| compound | symmetry | measured | theory | result |
|---|---|---|---|---|
| InGaSnF₆ | P3m1, No. 156 | - | hybrid DFT (HSE06) | theoretical least direct gap 4.01 eV; theoretical band gap with spin-orbit coupling 3.80 eV; theoretical least direct gap with spin-orbit coupling 3.93 eV |
| C₁₄H₈AuFeN₇ | C2/m, No. 12 | - | hybrid DFT (HSE06) | theoretical least direct gap 2.93 eV; theoretical band gap with spin-orbit coupling 2.82 eV; theoretical least direct gap with spin-orbit coupling 2.91 eV |
| Hf₂Ni₂AlSb | I4̄2d, No. 122 | - | DFT (r2SCAN) | theoretical least direct gap 0.66 eV; theoretical band gap with spin-orbit coupling 0.59 eV |
| BaPdIrO₆ | P312, No. 149 | - | hybrid DFT (HSE06) | theoretical least direct gap 1.93 eV |
| NiMn3O8 | R-3m | - | hybrid DFT (HSE06) | theoretical least direct gap 2.90 eV |
| Cs3Na3MgBr8 | R-3m | - | r²SCAN+rVV10 | theoretical least direct gap 4.46 eV |
| InGaThBr₆ | P3̄1c, No. 163 | - | hybrid DFT (HSE06) | theoretical least direct gap 3.71 eV; theoretical band gap with spin-orbit coupling 3.42 eV; theoretical least direct gap with spin-orbit coupling 3.65 eV |
| pyrochlore La₂Hf₂O₇ | - | La2Hf2O7 (Fd-3m): band gap 5.6 eV (film, photoconductivity) | hybrid DFT (HSE06) | theoretical least direct gap 5.99 eV; theoretical band gap with spin-orbit coupling 5.90 eV; theoretical least direct gap with spin-orbit coupling 5.90 eV |
| AgC4N3 | Ima2 | - | hybrid DFT (HSE06) | theoretical least direct gap 4.71 eV; theoretical band gap with spin-orbit coupling 4.66 eV |
| Ca₂GeAs₂ | P2₁/c, No. 14 | - | hybrid DFT (HSE06) | theoretical least direct gap 1.19 eV; theoretical band gap with spin-orbit coupling 0.87 eV |
| Rb₃ScSb₂Te₆ | C2/m, No. 12 | - | hybrid DFT (HSE06) | theoretical least direct gap 1.82 eV; theoretical band gap with spin-orbit coupling 1.57 eV; theoretical least direct gap with spin-orbit coupling 1.70 eV |
| C₁₅H₁₂BrNO | P2₁, No. 4 | - | r²SCAN+rVV10 | theoretical least direct gap 2.00 eV |
| Ca₂MnTa₂O₈ | C2/c, No. 15 | - | hybrid DFT (HSE06) | theoretical least direct gap 4.45 eV; theoretical band gap with spin-orbit coupling 4.39 eV |
| Na2BaCrO4 | I-42m | - | hybrid DFT (HSE06) | theoretical least direct gap 3.98 eV |
| CsYSe₃O₈ | P1̄, No. 2 | - | hybrid DFT (HSE06) | theoretical least direct gap 5.26 eV; theoretical band gap with spin-orbit coupling 5.17 eV |
| La2ZnSe4 | P21/m | La2ZnSe4 (phase not stated): band gap 1.86 eV | hybrid DFT (HSE06) | theoretical least direct gap 1.18 eV; theoretical band gap with spin-orbit coupling 0.86 eV |
| CuTe2Br | P21/c | optical gap 1.2 eV (single crystal, 298 K, spectral reflectance) | hybrid DFT (HSE06) | theoretical least direct gap 1.58 eV; theoretical band gap with spin-orbit coupling 1.26 eV; theoretical least direct gap with spin-orbit coupling 1.53 eV |
| PdIrF₆ | P3̄1c, No. 163 | - | hybrid DFT (HSE06) | theoretical least direct gap 2.03 eV |
| NaPbIn₂Br₆ | R3, No. 146 | - | r²SCAN+rVV10 | theoretical least direct gap 0.38 eV; theoretical band gap with spin-orbit coupling 0.06 eV |
| orthorhombic K₂SO₄ | - | - | hybrid DFT (HSE06) | theoretical least direct gap 7.37 eV; theoretical band gap with spin-orbit coupling 7.37 eV |
| quartz-type GaPO₄ | - | band gap 7.1 eV | hybrid DFT (HSE06) | theoretical least direct gap 6.80 eV; theoretical band gap with spin-orbit coupling 6.68 eV |
| KLa5S8 | I-4 | - | DFT (r2SCAN) | theoretical least direct gap 2.37 eV |
| SrAlSnH | P3m1, No. 156 | - | hybrid DFT (HSE06) | theoretical least direct gap 1.67 eV; theoretical band gap with spin-orbit coupling 0.87 eV; theoretical least direct gap with spin-orbit coupling 1.66 eV |
| triclinic K₂Mo₄O₁₃ | - | - | DFT (r2SCAN) | theoretical least direct gap 3.53 eV |